Calculated properties

Compound, Symmetry, Case, Method, Remark, Result, experiment
Rh2Si (101) surface, "Pnma, no. 62", "outer planes as cut: Rh/Si/Si/Rh at depths of 0.0/0.2/1.3/1.5 Å, axes: 5.5 × 3.9 × 7.4 Å", optB88-vdW//rev-vdW-DF2, not checked against measurements, E_vac − EF 4.8 eV, -
Cu, "Fm-3m, no. 225", "(5 5 -1) surface plane, unreconstructed (110) vicinal", LDA on rescaled PBEsol geometries, not checked against measurements, E_vac − EF 4.8 eV, -
PtAl2, Fm-3m, "(100) surface, fluorite-type structure, 17.7 Å slab, relaxed in the 1×1 cell, cut between atomic planes 1.47 Å apart, with Pt outermost on one side and Al on the other", r2SCAN meta-GGA, -, E_vac − EF (on the side cut with Pt outermost) 4.3 eV; E_vac − EF (on the side cut with Al outermost) 3.9 eV, -
WSi2, -, "(110) surface, C11b structure, unreconstructed", r2SCAN+rVV10 on rescaled PBEsol geometries, not checked against measurements, E_vac − EF 4.3 eV, -
Ru(0001) with Sb in a quarter of its top layer, -, -, r2SCAN+rVV10, the slab's magnetism may be an artefact; the added element's arrangement is assumed, E_vac − EF 4.6 eV, -
Al3Ta (211) surface, "I4/mmm, no. 139", "outer planes as cut: Al/Ta/Al/Al at depths of 0.0/0.4/0.8/1.3 Å, axes: 3.8 × 3.8 × 8.6 Å", RPBE//rev-vdW-DF2, not checked against measurements, E_vac − EF 3.8 eV, "Al3Ta (phase not stated): work function 3 eV (1500 K, approximate)"
CoSi (110) surface, "P213, no. 198", outer planes as cut: Co/Co/CoSi/Si at depths of 0.0/0.2/0.9/1.5 Å, rev-vdW-DF2, not checked against measurements, E_vac − EF 4.7 eV, CoSi (P213): work function 4.87 eV (polycrystal)
Pd/Ir(111) surface alloy with 0.25 ML Pd in the top layer, -, -, RPBE, the added element's arrangement is assumed, E_vac − EF 5.2 eV, -
Rh(111) with Cr in a quarter of its top layer, -, -, RPBE, the program warned about an electronic state; the added element's arrangement is assumed, E_vac − EF 4.8 eV, -
IrSi (101) surface, "Pnma, no. 62", "outer planes as cut: Si/Ir2/Ir2/Si at depths of 0.0/0.2/1.9/2.1 Å, axes: 5.6 × 3.3 × 6.3 Å", r2SCAN+rVV10//rev-vdW-DF2, not checked against measurements, E_vac − EF 5.0 eV, IrSi (Pnma): work function 5.08 eV (photoemission in UHV)
Ta, Im-3m, "(6 5 -1) surface, unreconstructed, vicinal to (110)", r2SCAN+rVV10 on rescaled PBEsol geometries, "not checked against measurements; run without spin, though a magnetic state lies lower", E_vac − EF 4.6 eV, -
Ni2Si (110) surface, "Pnma, no. 62", "outer planes as cut: Si/Ni/Ni/Ni at depths of 0.0/0.1/0.5/0.8 Å, axes: 5.0 × 3.7 × 7.0 Å", RPBE//rev-vdW-DF2, not checked against measurements, E_vac − EF 4.7 eV, Ni2Si (Pnma): work function 4.79 eV (polycrystal)
Pd2Si (10-11) surface, "P-62m, no. 189", outer planes as cut: Pd/Pd/Pd/Pd at depths of 0.0/0.3/0.6/1.1 Å, r2SCAN+rVV10//rev-vdW-DF2, not checked against measurements, E_vac − EF 4.6 eV, Pd2Si (P-62m): work function 5.1 eV
bare (111)-oriented palladium surface, -, -, PBEsol on r2SCAN+rVV10 geometries, -, E_vac − EF 5.4 eV, -
HfSi (201) surface, "Pnma, no. 62", "outer planes as cut: HfSi/Si/Si/HfSi at depths of 0.0/0.6/0.9/1.6 Å, axes: 6.9 × 3.8 × 5.2 Å", optB88-vdW//rev-vdW-DF2, not checked against measurements, E_vac − EF 4.2 eV, -
Pt2Si (101) surface, "I4/mmm, no. 139", "outer planes as cut: Pt/Si/Pt/Pt at depths of 0.0/0.8/1.7/3.3 Å, axes: 4.0 × 4.0 × 6.0 Å", RPBE//rev-vdW-DF2, not checked against measurements, E_vac − EF 4.8 eV, Pt2Si (I4/mmm): work function 5.6 eV
RhSi, Pnma, "(201) surface, outer planes as cut: Rh/Si/Si/Rh at depths of 0.0/0.3/0.7/1.1 Å, axes: 5.6 × 3.1 × 6.4 Å", rev-vdW-DF2, not checked against measurements, E_vac − EF 4.8 eV, -
"θ-TaN(0001), with a full layer of NH in the places of the next N", -, -, r2SCAN+rVV10, the program warned about an electronic state; the slab's magnetism may be an artefact; an idealized termination, E_vac − EF 2.9 eV, -
VAl3 (110) surface, "I4/mmm, no. 139", "outer planes as cut: Al2/AlV/Al2/AlV at depths of 0.0/1.3/2.7/4.0 Å, axes: 3.8 × 3.8 × 8.3 Å", optB88-vdW//rev-vdW-DF2, not checked against measurements, E_vac − EF 4.1 eV, -
CuAl (201) surface, "C2/m, no. 12", "outer planes as cut: Al/Al/AlCu/Cu3 at depths of 0.0/0.7/0.8/1.5 Å, axes: 12.1 × 4.1 × 6.9 Å", RPBE//rev-vdW-DF2, not checked against measurements, E_vac − EF 4.3 eV, -
CoSi2 (375) surface, -, "structure: fluorite (C1), reconstruction: none, vicinal to: (111), terrace termination: full Si-Co-Si layer, edge termination: lowest in PBEsol energy at mid-range μ, least coordinated atom: Si (CN 5), Si surplus over bulk and terraces: 1 per period", RPBE on rescaled PBEsol geometries, not checked against measurements, E_vac − EF 4.8 eV, -
ZrAl3, I4/mmm, "(112) surface, outer planes as cut: Al2/AlZr/Al2/AlZr at depths of 0.0/0.7/1.3/2.0 Å, axes: 4.0 × 4.0 × 17.3 Å", rev-vdW-DF2, not checked against measurements, E_vac − EF 4.3 eV, "ZrAl3 (phase not stated): work function 3.31 eV (1400 K, approximate)"
NiSi2, Fm-3m, "(111) surface, outer planes as cut: Ni/Si/Si/Ni at depths of 0.0/0.8/2.4/3.1 Å", RPBE//rev-vdW-DF2, not checked against measurements, E_vac − EF 4.0 eV, NiSi2 (Fm-3m): work function 5.03 eV
RuSi, Pm-3m, "(111) surface, outer planes as cut: Si/Ru/Si/Ru at depths of 0.0/0.8/1.7/2.5 Å", RPBE//rev-vdW-DF2, not checked against measurements, E_vac − EF 4.9 eV, -
Mo, Im-3m, "(311) surface, unreconstructed, vicinal to (211)", r2SCAN+rVV10 on rescaled PBEsol geometries, not checked against measurements, E_vac − EF 4.0 eV, Mo (Im-3m): work function 4.3 eV (clean surface)
TiSi (201) surface, "Pnma, no. 62", "outer planes as cut: Si/TiSi/Ti/Ti at depths of 0.0/0.6/1.2/1.3 Å, axes: 6.5 × 3.6 × 5.0 Å", r2SCAN+rVV10//rev-vdW-DF2, not checked against measurements, E_vac − EF 4.5 eV, -
Ag(111) under 3% of biaxial tension, -, -, RPBE, -, E_vac − EF 4.1 eV, -
NbSi2 (11-20) surface, "P6422, no. 181", outer planes as cut: Si2/Nb2Si2/NbSi2/Si2 at depths of 0.0/0.1/1.3/2.4 Å, optB88-vdW//rev-vdW-DF2, not checked against measurements, E_vac − EF 4.4 eV, NbSi2 (P6222): work function 4.19 eV (298 K)
Al3Sc, Pm-3m, (111) surface, RPBE//rev-vdW-DF2, not checked against measurements, E_vac − EF 4.2 eV, -
NiAl, Pm-3m, "(5 -1 1) surface, unreconstructed, vicinal to Al-ended (100), third lowest-energy edge termination in PBEsol at midway chemical potentials, whose least coordinated atom is Al with 4 neighbours, with 1 more Al atom per period than the crystal and its terraces would have", r2SCAN+rVV10 on rescaled PBEsol geometries, "not checked against measurements; run without spin, though a magnetic state lies lower", E_vac − EF 4.3 eV, -
W (110) surface, "Im-3m, no. 229", unreconstructed surface, r2SCAN+rVV10 on rescaled PBEsol geometries, not checked against measurements, E_vac − EF 5.0 eV, "work function 5.25 eV ((110) face, clean surface)"
bare (111)-oriented nickel surface, -, -, PBEsol on r2SCAN+rVV10 geometries, -, E_vac − EF 5.3 eV, -